DFT results

HfZrCN in P-6m2, (0001) in-plane biaxial strain of -2% by GGA-PBE -> mean atomic volume 12.0 Å³/atom
ZrGeO4 in Cmmm, at 6 gigapascals by PET-OMat-S (machine-learned potential) -> mean atomic volume 11.1 Å³/atom [measured: ZrGeO4 (I41/a) at ambient pressure: volume = 10.41 Å³/atom (diffraction)]
HfNb2Mo3N6 (hafnium niobium molybdenum nitride) in P3m1, uniaxially strained by -3% along [1-100] by PET-MAD-S 1.6 (machine-learned potential) -> mean atomic volume 10.4 Å³/atom
GaN (gallium nitride) by MACE-MPA-0 (machine-learned potential) -> mean atomic volume 11.7 Å³/atom [measured: volume = 11.52 Å³/atom (diffraction)]
ZnGeCrO4 in Pnma by PBE+U -> mean atomic volume 12.2 Å³/atom
AgLiH2O2 in Pm, at 8 gigapascals by GGA-PBEsol -> mean atomic volume 8.7 Å³/atom
La2O3 in P6/mmm, started as P-62m by GGA-PBEsol -> mean atomic volume 22.3 Å³/atom [measured: La2O3 (Ia-3): volume = 18.62 Å³/atom (diffraction)]
Ta-Mo-Co compound Ta2MoCo9 in R3m, (0001) in-plane biaxial strain of -0.8% by GGA-PBEsol -> mean atomic volume 11.2 Å³/atom
W3VGeSi7 in I4mm by PET-OMAD-S (machine-learned potential) -> mean atomic volume 13.4 Å³/atom
MnP-type IrSi by PET-MAD-S 1.6 (machine-learned potential) -> mean atomic volume 14.4 Å³/atom [measured: volume = 13.99 Å³/atom (diffraction)]
NbMnCoAl in F-43m, -0.5% biaxial strain in the (001) plane by LDA -> mean atomic volume 12.4 Å³/atom
HfSnO4 (hafnium tin oxide) in P-4m2 by MACE-MPA-0 (machine-learned potential) -> mean atomic volume 11.5 Å³/atom
GeSi11 in Cm by PET-MAD-S 1.6 (machine-learned potential) -> mean atomic volume 20.4 Å³/atom
GeSiO4 in P-421m by LDA -> mean atomic volume 8.3 Å³/atom
ZrVCN in P4/mmm by GGA-PBE (remark: doubtful) -> mean atomic volume 11.1 Å³/atom
tetragonal rutile SnO2, (001) in-plane biaxial strain of +2% by GGA-PBE -> mean atomic volume 13.0 Å³/atom [measured: unstrained SnO2 (P42/mnm): volume = 11.97 Å³/atom (diffraction)]